Calculated properties

## Sc3Au2Zn2Sn2 (space group No. 8)
PBEsol results
density of states within about 0.2 eV of the Fermi level: 0.567 states/eV per atom
shear modulus (Hill average): 44.23 GPa
Young's modulus (Hill average): 114.7 GPa
Poisson's ratio (Hill average): 0.297
longitudinal speed of sound in a polycrystal: 4.206 km/s
transverse speed of sound in a polycrystal: 2.261 km/s

## Hf2Sn2C3O (space group No. 166), at 15 GPa
rev-vdW-DF2 results
density of states within about 0.2 eV of the Fermi level: 0.315 states/eV per atom

## Ta7Co (space group No. 200), +1.5% biaxial strain in the (001) plane
HSE06 results
density of states within about 0.2 eV of the Fermi level: 0.593 states/eV per atom

## HfMoN2 (space group No. 187), at 4 GPa
r2SCAN results
density of states within about 0.2 eV of the Fermi level: 0.348 states/eV per atom

## Ti2BN (space group No. 63)
AM05 results
density of states within about 0.2 eV of the Fermi level: 0.364 states/eV per atom

## TaRhNi4 (space group F-43m)
r2SCAN results
density of states within about 0.2 eV of the Fermi level: 1.026 states/eV per atom

## Fe5CoRh2 (space group No. 139), -2.25% biaxial strain in the (001) plane
WC results
density of states within about 0.2 eV of the Fermi level: 0.775 states/eV per atom
spin polarisation near the Fermi level: -45.15 %
largest spin moment on one atom: 2.864 μB

## Sc2AlB2N5 (space group No. 160), at 1.5 GPa
r2SCAN results
density of states within about 0.2 eV of the Fermi level: 0.407 states/eV per atom

## V3Co2 (space group No. 123)
PBEsol results
density of states within about 0.2 eV of the Fermi level: 1.168 states/eV per atom
spin polarisation near the Fermi level: 47.15 %
largest spin moment on one atom: 1.278 μB

## AlB2-type chromium diboride
r2SCAN results
density of states within about 0.2 eV of the Fermi level: 0.393 states/eV per atom
mean Fermi velocity: 3.272 10⁵ m/s
spin polarisation near the Fermi level: 68.58 %
largest spin moment on one atom: 2.169 μB
experimental value: ordered moment 0.5 μB (hexagonal C32 (AlB2-type), single crystal, for Cr, neutron scattering)

## Ag2In5 (space group No. 12)
LDA results
density of states within about 0.2 eV of the Fermi level: 0.408 states/eV per atom

## TiGe (space group No. 198)
PBEsol results
density of states within about 0.2 eV of the Fermi level: 0.974 states/eV per atom

## YPtPdIn (space group P63mc)
PBEsol results
density of states within about 0.2 eV of the Fermi level: 0.564 states/eV per atom

## TiVO3 (space group No. 221)
SCAN results
remark: not the ground state
density of states within about 0.2 eV of the Fermi level: 0.641 states/eV per atom
spin polarisation near the Fermi level: 99.94 %
largest spin moment on one atom: 2.738 μB

## CsCl-type yttrium monoantimonide
HSE06 results
density of states within about 0.2 eV of the Fermi level: 0.418 states/eV per atom

## NaFeP (space group No. 129)
LDA results
density of states within about 0.2 eV of the Fermi level: 0.401 states/eV per atom